First-principles data

crystal	space group	case	theory	remark	result	observed
ZrMo3Fe3Ge6	Cmm2	-	revTPSS	not the ground state	DOS within ~0.4 eV of EF 0.562 states/eV per atom; spin polarisation near the Fermi level -19.73 %; highest spin moment of any atom 2.308 μ_B	-
NaSbSe2	R-3m	-	HSE06@PBE	-	calculated direct gap Eg,dir 1.433 eV	NaSbSe2 (Fm-3m): band gap = 1.3 eV (298 K, approximate)
TiW2	Fmmm	-	MACE-MPA-0 (machine-learned potential)	without LO-TO splitting	maximum zone-center phonon frequency (no LO-TO splitting) 239 cm^-1	-
PtS2	-	sheet	PBEsol	doubtful	directional harmonic mean hole mass ⟨1/mh*⟩⁻¹ 0.798 m0	-
In2Al2N3P	Pmm2	constrained to the Ga2Al2N3P lattice	MS2	-	DOS within ~0.2 eV of EF 0.052 states/eV per atom	-
ordered Hf0.25Zr0.5Ti0.25O2	I-4	(001) in-plane biaxial strain of +2%	r2SCAN	-	calculated direct gap Eg,dir 3.801 eV	-
ZrPtS2Se2	-	sheet, +4.5% uniaxial strain along a shortest lattice vector	PBEsol	-	calculated band-gap energy 0.60 eV	-
ordered ZnS0.5Se0.5	Pmn2_1	(010) biaxial strain, ε∥ = +1.6%, ε⊥ = 0	r2SCAN	-	calculated direct gap Eg,dir 2.030 eV	-
ScB5N6	P-6m2	-	LDA	doubtful: it includes the strain energy of another functional's geometry	E_f -0.39 eV/atom	-
TaTiC	P-3m1	-	MACE-MPA-0 (machine-learned potential)	-	Hill shear modulus 71.36 GPa; E_Hill 190.4 GPa; elastic tensor component C11 377.5 GPa; elastic tensor component C12 117.0 GPa; elastic tensor component C13 97.26 GPa; elastic tensor component C33 349.6 GPa	-
TiSnS4	Imma	+0.5% uniaxial deformation along [001]	LDA	-	cell volume per atom 20.4 Å³ per atom	-
NiZnSiO4	Pnma	-	PBE+U	-	E_f -2.23 eV/atom	-
ordered PbSe0.75Te0.25	P4mm	-	rev-vdW-DF2	doubtful: the gap is so narrow that the bands may be inverted	electron effective mass 0.22 m0	-
ordered Cd0.5Zn0.5Cl2	-	isolated sheet	LDA	-	electron affinity 4.21 eV	-
ilmenite-type ZnSiO3	R-3	-0.75% uniaxial deformation along [1-100]	rigid-ion Morse (force field)	-	cell volume per atom 9.0 Å³ per atom	unstrained ZnSiO3 (C2/c): volume = 11.05 Å³/atom (diffraction)
Al3Te4	Fd-3m	on the lattice of Ga3Te4	r2SCAN+D4	-	DOS within ~0.4 eV of EF 0.270 states/eV per atom	-
K2As2SnS6	P-3	-1.5% uniaxial deformation along [11-20]	PBEsol	-	c-axis length 7.237 Å; density 3.246 g/cc; mean nearest-neighbour distance 2.460 Å; shortest S–neighbor distance in the first coordination shell 2.277 Å; distance from sulfur to the furthest atom in its first coordination sphere 2.575 Å; mean transverse strain ε_trans 0.476 %	unstrained K2As2SnS6 (P-3): a = 6.717, c = 7.204 Å (293 K, diffraction); unstrained K2As2SnS6 (phase not stated): density = 3.18 g/cm³ (calculated from X-ray cell)
hexagonal ZnS	-	hexagonal wurtzite as starting point	PBE	-	cell volume per atom 20.3 Å³ per atom	volume = 19.81 Å³/atom (diffraction)
ordered W0.5Mo0.5S1.75Se0.25	Pm	(001) in-plane biaxial strain of -1.5%	r2SCAN0	-	calculated band-gap energy 2.16 eV	-
AgNiAsCl	R3m	at 5 GPa	PBEsol	-	change in cell volume -6.117 %	-
ordered CoCuAl0.5Ga0.5As	Pm	(100) in-plane biaxial strain of -1.2%	optB88-vdW	-	DOS within ~0.2 eV of EF 0.411 states/eV per atom	-
ordered In0.5Ga0.5AlO3	R32	R32 ordering, 100% unlike pairs	HSE06@PBE	-	calculated band-gap energy 4.63 eV	-
MnPtGa	P6_3/mmc	+0.5% uniaxial deformation along [1-100]	PBEsol	-	magnetic moment 1.13 μB per atom	MnPtGa (P63/mmc): net moment = 1.1 μB/atom (saturated by a field of about 0.5 T along c, from 2 to 50 K, by magnetometry, on a single crystal)
hexagonal H2CdO2	-	-1.5% uniaxial deformation along [0001]	PBE+D3(BJ)	-	mean transverse strain ε_trans 0.230 %	-